{"formula": "Hf5As4", "sg": "Cmce", "case": "(111) surface", "xc": "DFT (r2SCAN)", "surface energy [J/m2]": 1.2}
{"formula": "Ca24Sn3XeO32", "sg": "P4/mmm, tetragonal", "xc": "r2SCANh", "energy of formation [eV/atom]": -2.8}
{"formula": "Au7Al16As", "sg": "Fm-3m, cubic", "xc": "DFT (r2SCAN)", "density [g/cm³]": 7.16, "energy above competing phases [meV/atom]": 45, "cohesive energy [eV/atom]": 3.94, "states at Fermi level [per eV per atom]": 0.22}
{"formula": "Ti2AlGe3", "sg": "Amm2", "xc": "DFT (r2SCAN)", "shear modulus [GPa]": 88, "Young's modulus [GPa]": 213}
{"formula": "Sc3Hf6Co8", "sg": "P2/m, monoclinic", "xc": "DFT (r2SCAN)", "density [g/cm³]": 10.12, "energy above competing phases [meV/atom]": 49, "cohesive energy [eV/atom]": 5.51, "states at Fermi level [per eV per atom]": 0.41}
{"formula": "SrHfO3", "sg": "Pnma", "case": "(001) surface", "xc": "DFT (r2SCAN)", "remark": "from the mean of two faces 1.7 eV apart; about 1.9 eV more on a face of like energy", "semilocal ionisation energy [eV]": 5.23, "semilocal electron affinity [eV]": 0.44}
{"formula": "Pd20Sb7", "sg": "R-3", "xc": "DFT (r2SCAN)", "density [g/cm³]": 11.05, "energy above competing phases [meV/atom]": -5, "cohesive energy [eV/atom]": 4.14, "states at Fermi level [per eV per atom]": 0.34, "observed": "density 11.3 g/cm³ (rhombohedral, X-ray diffraction)"}
{"formula": "MnCo3B2 (010)", "sg": "Fmm2, orthorhombic", "xc": "DFT (r2SCAN)", "surface energy [J/m2]": 2.9}
{"formula": "Ni3Si (111)", "sg": "Pm-3m, cubic", "case": "no spin", "xc": "DFT (r2SCAN)", "surface energy [J/m2]": 2.2}
{"formula": "K2Zn2PdO4", "sg": "Pbam, orthorhombic", "xc": "DFT (r2SCAN)", "energy of formation [eV/atom]": -1.3}
{"formula": "Co2HfSi", "sg": "P6_3/mmc, hexagonal", "xc": "DFT (r2SCAN)", "shear modulus [GPa]": 95, "Young's modulus [GPa]": 242}
{"formula": "Ba3Ca4H12Cl2", "sg": "P-6", "case": "(11-20) surface", "xc": "DFT (r2SCAN)", "surface energy [J/m2]": 0.4}
{"formula": "MgHfN2", "sg": "I4_1/amd, tetragonal", "xc": "G₀W₀@r2SCAN", "calculated band gap by G0W0 [eV]": 1.91}
{"formula": "Sc9Os6Te2", "sg": "P4mm, tetragonal", "xc": "DFT (r2SCAN)", "remark": "the magnetic order is undecided", "net moment [μB/atom]": 0.0}
{"formula": "BaSiO3 (010)", "sg": "Pnma, orthorhombic", "xc": "DFT (r2SCAN)", "surface energy [J/m2]": 0.8}
{"formula": "RbH", "sg": "Pm-3m", "xc": "hybrid DFT (HSE06)", "calculated band gap [eV]": 3.4, "observed": "RbH (Fm-3m): band gap 4.91 eV (powder, optical transmission)"}